DFT results

compound, symmetry, functional, volume [A^3/atom], measured
B2 CuSc, #221, r2SCANh, 17.0, volume 17.26 Å³/atom (diffraction)
KTP-type RbTiO5P, -, HSE06+D3, 13.6, "volume 13.91 Å³/atom (293 K, diffraction)"